Computed values

GGA-PBE run on Ga₃TiHf₄ [I4/mcm, tetragonal] finished: mean atomic volume = 18.9 Å^3/atom
r2SCAN+U+rVV10 run on LiMnPO₄·6H₂O [R3, rhombohedral] finished: computed minimum direct band gap = 4.09 eV
the learned potential PET-MAD, at its own relaxed structure and not DFT's run on cesium auride [F-43m, cubic] finished: MLIP-relaxed volume = 65.47 Å^3/atom, MLFF-predicted E_form after MLFF relaxation = -0.124 eV/atom, energy relative to competing phases from a machine-learning potential at its own optimized geometries = 221 meV atom⁻¹ [measured: CsAu (Pm-3m): volume 38.71 Å³/atom (diffraction)]
GGA-PBE run on TaThN₃ [R-3c, rhombohedral], compare: elements finished: DFT-PBE atomic volume = 13.23 Å^3/atom, formation energy ΔEf at the Perdew–Burke–Ernzerhof level = -1.415 eV/atom
r²SCAN run on TiCdBi₂O₆ [R3, rhombohedral] finished: density = 8.09 g/cm³, energy above the convex hull of competing phases = 28 meV atom⁻¹, cohesive energy per atom = 4.63 eV/atom
r²SCAN run on TiTaNi6 [Pmm2] finished: mean atomic volume = 11.7 Å^3/atom
r²SCAN run on PtLaSb₂ [P4/nmm, tetragonal] finished: magnetization M = 0.00 μ_B/atom
r²SCAN run on LaCo3B2 [P6/mmm] finished: enthalpy of formation = -0.27 eV/atom
r²SCAN run on PtVSi [Pnma, orthorhombic], without spin polarization finished: enthalpy of formation = -0.66 eV/atom
HSE run on SrBa₂I₅Br [Pm, monoclinic] finished: computed minimum direct band gap = 4.28 eV
r²SCAN run on K₃CaP₂O₈ [C2/m, monoclinic] finished: mean atomic volume = 14.8 Å^3/atom
HSE run on BeBaC₃ [P4/nmm, tetragonal] finished: computed minimum direct band gap = 0.66 eV